monoclinic Cu₂HgTiSSe₃ (space group Cm, no. 8)
functional: r²SCAN
a-axis lattice constant: 8.048 Å
b lattice parameter: 8.050 Å
lattice parameter c: 6.840 Å
ρ: 5.938 g/cm^3
mean nearest-neighbor separation: 2.369 Å
angle between the a and c axes of the conventional cell: 125.6 °

monoclinic InAl₂GaAs₂Sb₂ (space group Pm, no. 6)
functional: r²SCAN
lowest optical-branch frequency at the BZ center (negative for an imaginary mode): 44.50 1/cm

monoclinic yttrium digermanate (space group P2₁/m, no. 11)
functional: r2SCAN+D3(BJ)-ATM
V/N: 13.6 Å3/atom
experimental value: Y2Ge2O7 (P41212): volume 13.02 Å³/atom (diffraction)

rhombohedral Be₃CdZn₃S₇ (space group R3m, no. 160)
functional: HSE06
remark: doubtful: it includes the strain energy of another functional's geometry
formation enthalpy: -0.92 eV atom⁻¹

hexagonal CsBaCO₃F (space group P6̄m2, no. 187)
functional: SevenNet-l3i5 (machine-learned potential)
V/N: 20.7 Å3/atom

tetragonal SrAu₄ZnIn (space group I4̄m2, no. 119)
functional: SevenNet-l3i5 (machine-learned potential)
compression modulus: 79 GPa

trigonal Nb₃Ti₂Mo₄ (space group P3̄m1, no. 164), on the lattice of Nb3W2Mo4
functional: PBEsol
ρ(300 K): 30.4 μΩ·cm

monoclinic PbSiS₂Se₂ (space group C2, no. 5)
functional: r²SCAN
electron effective mass m*: 0.55 mₑ

trigonal Fe₂PdAl₃ (space group P3̄m1, no. 164)
functional: MACE-MPA-0 (machine-learned potential)
isotropic shear modulus μ (Hill approximation): 74.09 GPa
VRH Young's modulus: 188.6 GPa
maximum zone-centre vibrational frequency of the computational cell: 299.6 1/cm
ΔH_mix relative to FeAl (Pm3̄m) and PdAl (Pm3̄m): 28.32 meV per atom
Poisson's ratio (Hill): 0.273
longitudinal wave velocity of the polycrystalline aggregate: 6.008 km s⁻¹

tetragonal Cu₂AlBSe₄ (space group I4̄, no. 82), +1.5% uniaxial strain along [001]
functional: HSE06
theoretical minimum direct band gap: 2.621 eV
strain energy Es: 0.921 meV per atom
stress along the uniaxial loading direction (positive for tension): 1.029 GPa

orthorhombic PdAuCuZn (space group Pmmm, no. 47)
functional: PBEsol
ρ: 12.84 g/cm^3
mean nearest-neighbor separation: 2.646 Å
a-axis lattice constant: 3.617 Å
b lattice parameter: 3.862 Å
lattice parameter c: 4.001 Å
average distance from the Pd site to its 12 nearest neighbors: 2.708 Å

orthorhombic Rb₃AgO₂ (space group Ibam, no. 72)
functional: rev-vdW-DF2
theoretical minimum direct band gap: 1.443 eV

cubic HfIr₇ (space group Fm3̄m, no. 225)
functional: OFR2
formation enthalpy: -0.40 eV atom⁻¹

tetragonal MgInZr₈Au₂ (space group I4/mmm, no. 139)
functional: r2SCAN-L
remark: doubtful: it includes the strain energy of another functional's geometry
formation enthalpy: -0.27 eV atom⁻¹

tetragonal Ir₂MgAl (space group P4/mmm, no. 123)
functional: PET-OMat-S (machine-learned potential)
formation enthalpy: -0.69 eV atom⁻¹

cubic In₄P₃Te (space group Pm3̄m, no. 221)
functional: PET-OMAD-S (machine-learned potential)
compression modulus: 71 GPa

trigonal Ga₃NPAs (space group P3m1, no. 156), at 5 GPa
functional: HSE06
theoretical Eg: 0.00 eV

Ti2TaAlC2 (space group P3m1)
functional: MACE-MPA-0 (machine-learned potential)
lowest optical-branch frequency at the BZ center (negative for an imaginary mode): 51.08 1/cm

CoNiCuSn2 (space group P3m1), +1% biaxial strain in the (11-20) plane
functional: PBEsol
remark: without LO-TO splitting
maximum zone-center phonon frequency (no LO-TO splitting): 271 1/cm

BaCo2Sb2 (space group I4/mmm)
functional: PET-OMat-S (machine-learned potential)
compression modulus: 47 GPa

WMn2 (space group Fd-3m)
functional: SevenNet-l3i5 (machine-learned potential)
remark: without LO-TO splitting
maximum zone-center phonon frequency (no LO-TO splitting): 216 1/cm

NaAuSe (space group F-43m)
functional: PBEsol
remark: without LO-TO splitting
maximum zone-center phonon frequency (no LO-TO splitting): 214 1/cm

trigonal Pb₆SSeTe₄ (space group P3m1, no. 156)
functional: r2SCAN+rVV10
compression modulus: 48 GPa

HfTiBS (space group R3m)
functional: HSE06
density of states within about 0.2 eV of the Fermi energy: 0.341 states/eV per atom
average Fermi velocity: 4.957 10⁵ m/s